Ag(O$_{2}$)F$_{2}$ (space group C2/m, monoclinic) was studied in r2SCAN+rVV10, where its distance to the next valence band of its spin equals 0.18 eV.

TiFeRhPt (space group I-4m2) was studied in r²SCAN, where its absorption of a small sphere in water (400 to 700 nm) equals 9.3 μm²/μm³ and its absorption of a small sphere in water (700 to 1350 nm) equals 3.5 μm²/μm³.

Within r²SCAN, Sr$_{2}$Pt$_{4}$CuAs$_{3}$ (space group P-4m2, tetragonal) is found to have a states at the Fermi level per eV per atom of its element (Sr 4d) of 0.30, a states at the Fermi level per eV per atom of its element (Pt 5d) of 0.40, a states at the Fermi level per eV per atom of its element (Cu 3d) of 0.13, a states at the Fermi level per eV per atom of its element (As 4s) of 0.047 and a states at the Fermi level per eV per atom of its element (As 4p) of 0.41.

Within HSE, HfGeVO$_{6}$ (space group P4$_{2}$nm, tetragonal) is found to have a calculated band gap of 3.18 eV.

Hf3ZrN (space group Pm-3m) was studied in r²SCAN, where its formation energy equals -0.76 eV per atom.

SrHg$_{2}$ (space group P6/mmm, hexagonal) was studied in r²SCAN, where its shear modulus equals 15.5 GPa, its Young's modulus equals 40.8 GPa, its Poisson ratio equals 0.32, its density equals 9.45 g/cm³, its hydrostatic bulk modulus equals 33.3 GPa and its universal anisotropy index equals 0.64.

Within r²SCAN, Sc$_{6}$Ge$_{2}$Te$_{3}$Se (space group C2/m, monoclinic) is found to have a bulk modulus of 74 GPa.

Experiment gives KTl(CN)4 (I41/a) a volume of 21.34 Å³/atom (295 K, diffraction). KTl(CN)$_{4}$ (potassium tetracyanothallate(III)) (space group I4$_{1}$/a, tetragonal) was studied in r²SCAN, where its volume equals 20.7 Å³ per atom.

Within r²SCAN, SrPdAl$_{11}$ (space group C2/m, monoclinic) is found to have a plasma frequency of 6.09 eV, a rms Fermi velocity of 8.61 ×10⁵ m/s, a resistivity times mean free path of 12.3 ×10⁻¹⁶ Ω m², a lowest plasma frequency of 4.81 eV, a highest plasma frequency of 7.34 eV and a resistivity times mean free path along best axis of 8.85 ×10⁻¹⁶ Ω m².

Within r²SCAN, Er$_{5}$Si$_{3}$ (space group P6$_{3}$/mcm, hexagonal) is found to have a formation energy of -0.79 eV per atom.

VMnGe (space group Pnma) was studied in r²SCAN, where its site moments (V) equals -1.20 μB and its site moments (Mn) equals 3.23 μB.

RhAuZn$_{6}$ (space group Fmmm, orthorhombic) was studied in r²SCAN, where its unscreened plasma energy of free electrons equals 6.69 eV, its least unscreened plasma energy over polarisations equals 5.81 eV, its lowest plasmon equals 12.56 eV, its plasmonic quality −ε1/ε2 at 633 nm equals 0.58, its sunlight absorbed by an opaque piece equals 28 % and its daylight through a 10 nm film equals 22 %.

AcGaZrO$_{5}$ (space group C2/c, monoclinic) was studied in r²SCAN, where its field gradient Vzz (Zr) equals -12.3 ×10²¹ V/m², its field gradient's asymmetry (Zr) equals 0.30, its quadrupole coupling size (Zr) equals 52.3 MHz and its highest NQR line (Zr) equals 15.4 MHz.

Tl$_{2}$BiSbS$_{4}$ (space group Imma, orthorhombic) was studied in r2SCAN+rVV10, where its electrons per atom (filled shells, Sb 5s) equals 1.9, its band centre from the Fermi level (filled shells, Sb 5s) equals -8.57 eV, its electrons per atom (filled shells, Sb 5p) equals 2.3, its electrons per atom (filled shells, S 3p) equals 4.6 and its band centre from the Fermi level (filled shells, S 3p) equals -3.23 eV.

WRh$_{2}$Pt$_{4}$ (space group C2/m, monoclinic) was studied in r²SCAN, where its states at Fermi level with spin-orbit coupling equals 0.71 per eV per atom and its cohesive energy with spin-orbit coupling equals 5.74 eV/atom.

ScCo8 (space group I4/mmm) was studied in r²SCAN, where its reflectance (450 nm) equals 57 %, its reflectance (550 nm) equals 58 %, its reflectance (633 nm) equals 61 % and its reflectance (650 nm) equals 62 %.